We ran WC on Cu1 S1 Se1 [Pca2_1, orthorhombic] (+2% isotropic strain within the (001) plane) and found that its density of states within about 0.4 eV of the Fermi level is 0.576 states/eV per atom, its energy relative to the unstrained cell is 6.171 meV/atom and its mean in-plane stress, positive in tension is 2.606 GPa. When Ba1 Bi1 Cu1 [P6_3/mmc, hexagonal] (at 1 gigapascals) is calculated with r2SCAN+rVV10, the density of states within about 0.2 eV of the Fermi level is 0.087 states/eV per atom. When B3 Ta4 [R3m, rhombohedral] is calculated with PET-OMAD-S (machine-learned potential), the lowest optical phonon at the zone centre (negative if imaginary) is 74.93 cm⁻¹. We ran DFT (PBEsol) on Bi1 Li1 Pd2 [Fm-3m, cubic] and found that its bulk modulus is 101 GPa. In experiments on Ti (P63/mmc), the volume is 17.66 Å³/atom (diffraction). We ran GFN1-xTB (tight binding) on titanium [R-3m, rhombohedral] and found that its volume is 18 Å³/atom. When As1 Co1 Cr1 [P4/nmm, tetragonal] is calculated with DFT (PBEsol), the density of states within about 0.2 eV of the Fermi level is 0.963 states/eV per atom, the spin polarisation near the Fermi level is 58.91 % and the largest spin moment on one atom is 1.850 μB. We ran DFT (PBE) on Bi2 Pd1 Pt1 Sc2 [R3m, rhombohedral] (remark: doubtful) and found that its shear modulus (Hill average) is 37.40 GPa, its Young's modulus (Hill average) is 98.83 GPa, its elastic constant C11 is 144.5 GPa, its elastic constant C12 is 66.79 GPa, its elastic constant C13 is 64.70 GPa and its elastic constant C33 is 147.8 GPa. When a sheet of GaSbSe3 is calculated with optB86b-vdW (remark: doubtful), the ionization potential is 5.7 eV. When C1 Hf1 Si1 Ta1 [R3m, rhombohedral] is calculated with PET-MAD-S 1.6 (machine-learned potential) (remark: without LO-TO splitting), the highest zone-center phonon is 613 cm-1. When As1 Ga1 In1 Sb1 [Cm, monoclinic] is calculated with DFT (PBEsol), the volume is 28 Å³/atom. We ran r2SCAN meta-GGA on Cd1 In2 O6 Sn1 [P-6m2, hexagonal] (cell parameters taken from ZnIn2SnO6) and found that its density of states within about 0.2 eV of the Fermi level is 0.087 states/eV per atom. We ran DFT-LDA on Al1 Mn1 Ru1 Ta1 [F-43m, cubic] (-1.5% equibiaxial strain in (001), other strain components zero) and found that its density of states within about 0.2 eV of the Fermi level is 0.899 states/eV per atom, its mean Fermi velocity is 2.522 10⁵ m/s, its spin polarisation near the Fermi level is -41.62 %, its largest spin moment on one atom is 0.597 μB, its energy relative to the unstrained cell is 11.49 meV/atom and its mean in-plane stress, positive in tension is -9.001 GPa.